First-principles data

Formula	Space group	System	Method	Remark	Result	observed
cubic HfW	Pm-3m, cubic	-	MACE-MPA-0 (machine-learned potential)	-	cell volume per atom 19.0 Å^3/atom	-
trigonal Ga2NP	P-3m1, trigonal	pressurized to 4.5 GPa	PBEsol	-	electronic density of states near the Fermi level (within about 0.2 eV) 0.263 states/eV per atom	-
hexagonal ordered In0.25Al0.75	P-6m2, hexagonal	with the lattice vectors of CdAl3	PET-MAD-S 1.6 (machine-learned potential)	without LO-TO splitting	ω_max(Γ) 331 cm^-1	-
zinc-blende CuCl	F-43m	-	PBEsol+D3(BJ)	-	electron band mass 0.21 mₑ	electron mass = 0.43 m_e
tetragonal YGaO3	I4/mcm, tetragonal	pressurized to 9 GPa	PBE	-	cell volume per atom 10.8 Å^3/atom	-
monoclinic Ga2O3	-	ε_biax = +1.5% in the (001) plane	PBEsol	-	lattice parameter a 12.46 Å; length of lattice vector b 3.096 Å; lattice constant c 5.765 Å; ρ_calc 5.770 g/cm³; ⟨dNN⟩ 1.875 Å; shortest bond length from Ga to its first coordination sphere 1.842 Å	Ga2O3 (C2/m): a = 4.982, c = 13.433 Å (298 K, on the paper's own axes); unstrained Ga2O3 (β, C2/m): density = 5.88 g/cm³ (X-ray density)
tetragonal YLuAl2O6	I-42m, tetragonal	-	SevenNet-l3i5 (machine-learned potential)	-	min. optical phonon freq. at Γ (imag. as negative) -191.8 cm^-1	-
monoclinic Ta3VO10	Pm, monoclinic	under biaxial strain of +2% in the (001) plane, other dimensions fixed	PBE0	-	calculated Eg^dir 3.659 eV	-
SnO	-	2D sheet	RPBE	-	ionization potential (IP) 5.19 eV	-
trigonal K2TiF6	P-3m1, trigonal	+4.5% [11-20]/[1-100] shear strain	PBEsol	doubtful	electron band mass 9.16 mₑ	-
cubic ZrO2	Fm-3m, cubic	pressurized to 3 GPa	PBEsol	-	hole conductivity effective mass (directional harmonic mean) 0.701 mₑ	-
Zr4S5Se3	Cm	-	PBEsol	-	cell volume per atom 23.6 Å^3/atom	-
PbSiGe2	P3m1	-2.25% uniaxial strain along [11-20]	PBEsol	-	lattice parameter a 4.169 Å; lattice constant c 6.939 Å; ρ_calc 6.145 g/cm³; ⟨dNN⟩ 2.481 Å; shortest bond length from Ge to its first coordination sphere 2.409 Å; longest center-to-vertex distance in the Ge coordination polyhedron 2.719 Å	-
YNbO4	P21	-1% biaxial strain in the (001) plane	HSE06@PBE	-	calculated Eg 4.69 eV	unstrained YNbO4 (monoclinic fergusonite, C2/c): band gap = 4.55 eV (powder, UV-vis diffuse reflectance)
orthorhombic P2O3	Pccn, orthorhombic	-	HSE03	-	calculated Eg 2.96 eV	-
monoclinic BiSbTe3	Cm, monoclinic	-	LDA	doubtful: it includes the strain energy of another functional's geometry	formation energy from the elements -0.10 eV per atom	-